Compound  Space group  Case  Theory  Remark  Result  measured
vanadium rhenium sulfide (VReS4)  -  atomically thin sheet, strained -2% along both in-plane axes  PBEsol  -  calculated direct band gap 1.571 eV  -
HgZrTa2O8  Cm  -  PBE  -  mean bond length between the Hg site and its 7 nearest neighbours 2.528 Å  -
Pt7NiGe4Si4  No. 6  -  SCAN  -  density of states N(E) averaged over approximately EF ± 0.4 eV 0.272 states/eV per atom  -
SnSe2  Pa-3  -  PBE  -  atomic volume 26.0 Å³ per atom  SnSe2 (P-3m1): volume = 25.73 Å³/atom (diffraction)
tantalum vanadium oxide (TaVO5)  No. 107  at p = 10 GPa  PBE  -  calculated direct band gap 0.281 eV  -
Ag3PO3  R3c  -  MACE-MPA-0 (machine-learned potential)  without LO-TO splitting  highest phonon wavenumber at q = 0 (without LO–TO splitting) 802 cm⁻¹  -
GeSnO3  No. 221  -  PBEsol  -  atomic volume 12.9 Å³ per atom  -
rock-salt CsI  -  ε_biax = +3% in the (111) plane  GW (G0W0@PBE)  -  calculated VBM–CBM gap 5.89 eV  unstrained CsI (Pm-3m): band gap = 6.37 eV
Fe11CuO16  C2  -  PBE+U  -  magnetization M 0.11 μB/atom  -
Sc4N3F3  C2  -  PBEsol  -  calculated direct band gap 2.122 eV  -
ordered Mg0.25Cd0.25Zn0.5O  No. 6  ε_biax = +0.8% in the (001) plane  SevenNet-l3i5 (machine-learned potential)  -  atomic volume 13.5 Å³ per atom  -
Hf2Zr2C3N  No. 166  -  PBE  -  atomic volume 12.7 Å³ per atom  -